monoclinic LuSc2InN4 (space group P2/m, monoclinic)
functional: DFT-PBEsol
mean atomic volume: 12.0 A^3/atom

monoclinic LiH4PCO3 (space group P2_1/c, monoclinic), ε_[010] = +2.4%, uniaxial
functional: r2SCAN+D3(BJ)
mean atomic volume: 9.7 A^3/atom
observed: unstrained LiH4PCO3 (P21/c): volume 9.95 Å³/atom (85 K, diffraction)

trigonal Ag2TcF6 (space group P-3m1, trigonal)
functional: PET-MAD-S 1.6 (machine-learned potential)
mean atomic volume: 12.7 A^3/atom

tetragonal ordered GaAs0.4Sb0.6 (space group I-4m2, tetragonal), ε_[110] = +2.4%, uniaxial
functional: DFT-r2SCAN
mean atomic volume: 26.6 A^3/atom

triclinic C6Al2Cl10N2S4 (space group P-1, triclinic)
functional: rVV10
mean atomic volume: 21.6 A^3/atom
observed: volume 22.63 Å³/atom (293 K, diffraction)

orthorhombic La3CeCu2O8 (space group Amm2, orthorhombic), pressure: 2 GPa
functional: SevenNet-0 (machine-learned potential)
mean atomic volume: 14.0 A^3/atom

ZrHfO4 (space group R-3m)
functional: DFT (LDA)
mean atomic volume: 10.5 A^3/atom

Tl2VSCl5 (space group I4mm), +2% biaxial strain in the (001) plane
functional: DFT-PBEsol
mean atomic volume: 24.3 A^3/atom

In7N3Sb2As2 (space group P1)
functional: SevenNet-l3i5 (machine-learned potential)
mean atomic volume: 24.3 A^3/atom

cubic IrPd7 (space group Fm-3m, cubic)
functional: SevenNet-l3i5 (machine-learned potential)
mean atomic volume: 15.3 A^3/atom

monoclinic WPtS3Se (space group Pm, monoclinic)
functional: r2SCAN+rVV10
mean atomic volume: 19.9 A^3/atom

orthorhombic Rb4AgI5 (space group Immm, orthorhombic)
functional: DFT-r2SCAN
mean atomic volume: 45.2 A^3/atom